formula & space group & system & functional & calculated band gap [eV] & measured \\
\hline
BaGa2Al4 & Cmmm & (110) surface, 8.6 Å film & HSE & 0.00 & - \\
Pb3Se2Te & C2/m & - & HSE & 0.81 & - \\
Au$_{2}$Al & Fm$\bar{3}$m & - & HSE03 & 0.00 & Au2Al (phase not stated): band gap 0 eV (metallic, no gap) \\
WTe$_{2}$ & P$\bar{6}$m2 & - & rev-vdW-DF2 & 0.89 & WTe2 (1T' monolayer, Pmn21): band gap 0.06 eV (monolayer, film, ARPES) \\